DFT results

willemite-II trisilicon tetranitride; r2SCAN; volume per atom: 9.5 Å^3/atom; vs lab value: Si3N4 (P63/m): volume = 10.39 Å³/atom (200 K, diffraction)
ZnTeMoO6, sheet; r2SCAN; electron effective mass m*: 1.01 m₀
tetragonal ordered In0.5Ga0.25Al0.25N (I-4), biaxially strained by -1.5% in the (001) plane; PBEsol; calculated band-gap energy: 1.01 eV
tetragonal zinc(II) oxide (ZnO) (P4_2/mnm); MACE-MPA-0+D3(BJ) (machine-learned potential); volume per atom: 12.7 Å^3/atom; vs lab value: ZnO (P63mc): volume = 11.90 Å³/atom (293 K, diffraction)